Computed values

In2Si2O7 (space group C2/m) / RS-DDH / calculated largest energy gap near the Fermi level: 6.022 eV / calculated HOMO-LUMO energy gap ΔEHL: 6.022 eV
Ag1 As1 O1 S1 (space group P21), neutral As antisite on the S site (site 1 of 2), 32-atom simulation cell / HSE06 / calculated largest energy gap near the Fermi level: 1.817 eV / calculated HOMO-LUMO energy gap ΔEHL: 0.000 eV
yttrium bismuth oxide YBiO3 (space group C2/c), Pb-on-Bi substitution, 1-in-8 replacement / r2SCAN / calculated largest energy gap near the Fermi level: 2.457 eV / calculated HOMO-LUMO energy gap ΔEHL: 0.516 eV; vs expt.: YBiO3 (defective fluorite-type cubic, Fm-3m): smallest direct gap 3.6 eV (film, spectroscopic ellipsometry and optical transmission)
ilmenite-type ZnSnO3 (space group R-3), Pb substituting for Zn, 1 in 8 / r2SCANh / calculated largest energy gap near the Fermi level: 2.010 eV / calculated HOMO-LUMO energy gap ΔEHL: 2.010 eV; vs expt.: undoped ZnSnO3 (R-3): band gap 3.7 eV (powder, optical absorption)
lithium thallium iodide Li2TlI3 (space group P-4m2), Cd-on-Tl substitution, 1-in-4 replacement / HSE06 / calculated largest energy gap near the Fermi level: 1.428 eV / calculated HOMO-LUMO energy gap ΔEHL: 0.844 eV / net spin magnetic moment per cell: 1 μB / maximum atom-resolved spin moment: 0.360 μB
wolframite-type MgWO4, Sc-on-Mg substitution, 1-in-4 replacement / PBE0 / calculated largest energy gap near the Fermi level: 3.942 eV / calculated HOMO-LUMO energy gap ΔEHL: 1.380 eV / net spin magnetic moment per cell: 1 μB / maximum atom-resolved spin moment: 0.583 μB; vs expt.: undoped MgWO4 (wolframite, monoclinic, P2/c): band gap 4.06 eV
MgCu2SiS4 (space group Pmn21), Sb substituting for Si, 1 in 4 / evGW@r2SCAN / calculated largest energy gap near the Fermi level: 1.088 eV / calculated HOMO-LUMO energy gap ΔEHL: 0.881 eV; vs expt.: undoped MgCu2SiS4 (orthorhombic, Pmn21): band gap 3.2 eV
calcium lead bromide CaPb2Br6, isolated sheet / PBEsol / calculated largest energy gap near the Fermi level: 3.089 eV / calculated HOMO-LUMO energy gap ΔEHL: 3.089 eV
magnesium zinc telluride Mg2Zn5Te7 (space group Imm2), neutral Mg antisite on the Te site (site 4 of 4), 28-atom simulation cell / DSH / calculated largest energy gap near the Fermi level: 1.331 eV / calculated HOMO-LUMO energy gap ΔEHL: 1.331 eV
indium aluminum nitride InAl5N6 (space group P3m1), neutral In vacancy, 48-atom simulation cell / HSE06 (remark: doubtful) / calculated largest energy gap near the Fermi level: 2.467 eV / net spin magnetic moment per cell: 0.500 μB / maximum atom-resolved spin moment: 0.269 μB
copper indium aluminum oxide CuInAl4O8 (space group F-43m), neutral Cu antisite on the In site, 56-atom simulation cell / HISS / calculated largest energy gap near the Fermi level: 1.994 eV / calculated HOMO-LUMO energy gap ΔEHL: 0.000 eV / net spin magnetic moment per cell: 2 μB / maximum atom-resolved spin moment: 0.406 μB
strontium zinc fluoride Sr4Zn3F14 (space group P-62m) / HSE06 / calculated largest energy gap near the Fermi level: 7.337 eV / calculated HOMO-LUMO energy gap ΔEHL: 7.337 eV
spinel CdIn2O4 (space group Fd-3m), Mo substituting for In, 1 in 8 / PBEsol (remark: doubtful: the moment doesn't fit the electron count, so bands are partly filled on this k-mesh) / calculated largest energy gap near the Fermi level: 1.115 eV / calculated HOMO-LUMO energy gap ΔEHL: 0.000 eV
AcGaF6 (space group R-3m) / HSE06 / calculated largest energy gap near the Fermi level: 8.557 eV / calculated HOMO-LUMO energy gap ΔEHL: 8.557 eV
Ge4 Si7 Sn3 (space group Cm) / HSE06 / calculated largest energy gap near the Fermi level: 0.801 eV / calculated HOMO-LUMO energy gap ΔEHL: 0.801 eV
C2 Cd1 Ni1 O6 (space group R-3), neutral Cd vacancy, 40-atom simulation cell / revM11 / calculated largest energy gap near the Fermi level: 4.658 eV / net spin magnetic moment per cell: 6 μB / maximum atom-resolved spin moment: 1.771 μB